First-principles data

Measurements on Pd (Fm-3m) find a C44 of 71.7 GPa (single crystal), a Poisson's ratio of 0.393 (polycrystal, 291 K, pure, cast), a longitudinal speed of sound of 4.599 km/s (298 K, quasi-isotropic), a transverse speed of sound of 2.005 km/s (cubic, 0 K) and a Debye temperature of 275 K (fcc, 298 K, calorimetric). face-centered cubic Pd was studied in PBE, where its second-order elastic constant C44 equals 70.72 GPa, its polycrystalline Poisson's ratio ν (Hill average) equals 0.374, its polycrystalline P-wave velocity equals 4.483 km s⁻¹, its transverse elastic wave velocity in the polycrystal equals 2.010 km s⁻¹ and its θ_D^el equals 271.9 K.
Within PET-OMAD-S (machine-learned potential), KAgO (No. 139) is found to have a second-order elastic constant C44 of 7.52 GPa, a polycrystalline Poisson's ratio ν (Hill average) of 0.320, a polycrystalline P-wave velocity of 3.388 km s⁻¹, a transverse elastic wave velocity in the polycrystal of 1.743 km s⁻¹ and a θ_D^el of 208.7 K.
Within PET-MAD-S 1.6 (machine-learned potential), TaNb₂C₃ (No. 164) is found to have a second-order elastic constant C44 of 184.0 GPa, a polycrystalline Poisson's ratio ν (Hill average) of 0.269, a polycrystalline P-wave velocity of 6.447 km s⁻¹, a transverse elastic wave velocity in the polycrystal of 3.625 km s⁻¹ and a θ_D^el of 535.6 K.
Cd₃S₂Se (No. 119) was studied in PET-OMat-S (machine-learned potential), where its second-order elastic constant C44 equals 23.83 GPa, its polycrystalline Poisson's ratio ν (Hill average) equals 0.350, its polycrystalline P-wave velocity equals 3.861 km s⁻¹, its transverse elastic wave velocity in the polycrystal equals 1.855 km s⁻¹ and its θ_D^el equals 206.1 K.
Within PBEsol, In₂AsSb (No. 115) (in the In₂PSb lattice) is found to have a second-order elastic constant C44 of 28.43 GPa, a polycrystalline Poisson's ratio ν (Hill average) of 0.340, a polycrystalline P-wave velocity of 3.914 km s⁻¹, a transverse elastic wave velocity in the polycrystal of 1.928 km s⁻¹ and a θ_D^el of 207.9 K.
Within EAM (force field), Zr₂FeCu₃ (No. 166) is found to have a second-order elastic constant C44 of 53.21 GPa, a polycrystalline Poisson's ratio ν (Hill average) of 0.306, a polycrystalline P-wave velocity of 5.260 km s⁻¹, a transverse elastic wave velocity in the polycrystal of 2.783 km s⁻¹ and a θ_D^el of 384.5 K.
Within MACE-MPA-0 (machine-learned potential), AuInS₂ (No. 156) is found to have a second-order elastic constant C44 of 2.49 GPa.
Within PET-OMat-S (machine-learned potential), Al₃AsSb₂ (No. 119) is found to have a second-order elastic constant C44 of 40.22 GPa, a polycrystalline Poisson's ratio ν (Hill average) of 0.256, an empirically estimated Vickers hardness of 4.733 GPa, a polycrystalline P-wave velocity of 4.907 km s⁻¹, a transverse elastic wave velocity in the polycrystal of 2.812 km s⁻¹ and a θ_D^el of 306.7 K.
SrAg₂Zn₂ (No. 139) was studied in PET-OMAD-S (machine-learned potential), where its second-order elastic constant C44 equals 21.80 GPa, its polycrystalline Poisson's ratio ν (Hill average) equals 0.381, its polycrystalline P-wave velocity equals 3.366 km s⁻¹, its transverse elastic wave velocity in the polycrystal equals 1.476 km s⁻¹ and its θ_D^el equals 180.4 K.
Within SevenNet-0 (machine-learned potential), Zr₃Ge₃N₈ (No. 146) is found to have a second-order elastic constant C44 of 45.68 GPa, a polycrystalline Poisson's ratio ν (Hill average) of 0.394, a polycrystalline P-wave velocity of 6.071 km s⁻¹, a transverse elastic wave velocity in the polycrystal of 2.535 km s⁻¹ and a θ_D^el of 354.1 K.
Ga₃SbAs₂ (No. 156) was studied in PET-OMat-S (machine-learned potential), where its second-order elastic constant C44 equals 30.31 GPa, its polycrystalline Poisson's ratio ν (Hill average) equals 0.240, its empirically estimated Vickers hardness equals 4.971 GPa, its polycrystalline P-wave velocity equals 4.327 km s⁻¹, its transverse elastic wave velocity in the polycrystal equals 2.530 km s⁻¹ and its θ_D^el equals 282.4 K.
Sc₂InN₃ (No. 164) was studied in SevenNet-l3i5 (machine-learned potential), where its second-order elastic constant C44 equals 83.33 GPa, its polycrystalline Poisson's ratio ν (Hill average) equals 0.268, its polycrystalline P-wave velocity equals 7.408 km s⁻¹, its transverse elastic wave velocity in the polycrystal equals 4.172 km s⁻¹ and its θ_D^el equals 603.0 K.
Experimentally, InAs (F-43m) has a Poisson's ratio of 0.3, a Knoop hardness of 380 kgf/mm² (25 g load, orientation-dependent), a longitudinal speed of sound of 4.35 km/s, a transverse speed of sound of 2.35 km/s and a Debye temperature of 262 K. wurtzite InAs (No. 186) was studied in PET-MAD-S 1.6+D3(BJ) (machine-learned potential), where its second-order elastic constant C44 equals 21.82 GPa, its polycrystalline Poisson's ratio ν (Hill average) equals 0.304, its empirically estimated Vickers hardness equals 3.959 GPa, its polycrystalline P-wave velocity equals 4.069 km s⁻¹, its transverse elastic wave velocity in the polycrystal equals 2.158 km s⁻¹ and its θ_D^el equals 236.5 K.
In the lab, YAlO3 (Pnma) shows a longitudinal speed of sound of 8.127 km/s (isotropic value from measured K). In the lab, YAlO3 (perovskite structure, Pnma) shows a transverse speed of sound of 4.57 km/s (polycrystal). Within PBE, cubic perovskite YAlO₃ (No. 221) is found to have a second-order elastic constant C44 of 146.6 GPa, a polycrystalline Poisson's ratio ν (Hill average) of 0.222, a polycrystalline P-wave velocity of 8.511 km s⁻¹, a transverse elastic wave velocity in the polycrystal of 5.090 km s⁻¹ and a θ_D^el of 772.3 K.
Within PET-OMat-S (machine-learned potential), TlGa₂As₃ (No. 119) is found to have a second-order elastic constant C44 of 37.15 GPa.
Ge2SbInS5 (P3m1) was studied in rVV10, where its second-order elastic constant C44 equals 19.21 GPa and its polycrystalline Poisson's ratio ν (Hill average) equals 0.303.